Calculated properties

formula & symmetry & case & method & result & measured \\
\hline
monoclinic CoFe3O6 & Cm & - & r2SCAN meta-GGA & computed band gap 0.39 eV & - \\
NaLa4NiO8 & C2/m & - & r2SCAN+U & volume 13.9 Å³/atom & - \\
triclinic Tl4InTe3 & P1 & - & DFT (PBEsol) & density 9.00 g/cm³; states at Fermi level 0.12 per eV per atom & - \\
tetragonal Tl5BrF4 & P4 & - & HSE06 hybrid DFT & computed least direct gap 2.72 eV & - \\
NaCo2F8 & P-1 & - & r2SCAN+U & density 3.38 g/cm³; energy above competing phases 24 meV/atom & - \\
tetragonal ZrTiGe & I4/mmm & - & r2SCAN meta-GGA & net moment 0.00 μB/atom & - \\
trigonal LuAl3Se6 & P-31m & - & HSE06 hybrid DFT & computed band gap 1.82 eV & - \\
K2GeBr6 & Fm-3m & - & an optimally tuned hybrid (PBE-based, with a spin-orbit correction) & computed excess of the least direct gap over the band gap, by the optimally tuned hybrid 0.00 eV & - \\
hexagonal LiHCl2 & P63/mmc & - & rev-vdW-DF2 & density 1.70 g/cm³; energy above competing phases 205 meV/atom & - \\
trigonal Eu2NBr & P-3m1 & - & r2SCAN meta-GGA & density 7.39 g/cm³; energy above competing phases 17 meV/atom; cohesive energy 4.22 eV/atom; states at Fermi level 0.49 per eV per atom & - \\
rhombohedral K2PbBe2F8 & R-3m & - & DFT (PBE) & net moment 0.00 μB/atom & - \\
KGe3NbO9 & P-6c2 & compare: mixture & PBE against the same mixture & energy in PBE above the mixture of its competing phases -40 meV per atom & - \\
cubic BaLaCrTcO6 & F-43m & - & r2SCAN meta-GGA & volume 12.4 Å³/atom & - \\
YPd6In & P4/mmm & - & DFT (PBE) & density 10.21 g/cm³; energy above competing phases 43 meV/atom; cohesive energy 4.21 eV/atom; states at Fermi level 0.42 per eV per atom & - \\
CaAgCuO4 & C2/c & - & r2SCAN meta-GGA & net moment 0.00 μB/atom & - \\
rhombohedral RbFeF6 & R-3 & - & r2SCAN+U & density 3.58 g/cm³; energy above competing phases -75 meV/atom & - \\
orthorhombic LaY2GaO6 & Cmc21 & - & r2SCAN meta-GGA & energy of formation -3.40 eV/atom & - \\
trigonal Tl2SnF6 & P-3m1 & - & HSE06 hybrid DFT & computed band gap 5.49 eV & - \\
HT-LiCoO2 & - & - & r2SCAN+U & energy of formation -1.70 eV/atom & formation enthalpy = -678.1 kJ/mol (powder, 298 K, high-temperature oxide melt drop solution calorimetry) \\
sanbornite (BaSi2O5) & - & - & HSE06 hybrid DFT & computed least direct gap 6.75 eV; density 3.72 g/cm³; energy above competing phases -4 meV/atom & density = 3.73 g/cm³ (given as specific gravity) \\
monoclinic Sr2NiIrO6 & C2/m & - & r2SCAN meta-GGA & volume 12.1 Å³/atom & - \\
hexagonal LaSI & P63mc & - & r2SCAN+D4 & volume 35.4 Å³/atom & - \\
tetragonal Rb4Sn9 & I4mm & - & r2SCAN meta-GGA & energy of formation -0.26 eV/atom & - \\
monoclinic LaSBr & P21/c & - & vdW-DF3-opt2 & density 4.79 g/cm³; energy above competing phases 4 meV/atom & LaSBr (CeSI type, orthorhombic, Pbca): density = 4.72 g/cm³ (X-ray density) \\